[DFT-r2SCAN] scandium indium oxide ScIn3O6 in R3: volume per atom = 12.6 Å^3/atom
[MACE-MPA-0 (machine-learned potential)] NbTaLiNaO6 in R3: volume per atom = 11.8 Å^3/atom
[RPBE] rutile TiO2: volume per atom = 10.9 Å^3/atom [experiment: volume 10.38 Å³/atom (diffraction)]
[MACE-MPA-0 (machine-learned potential)] CdCaC2O6 in P21/c: volume per atom = 12.7 Å^3/atom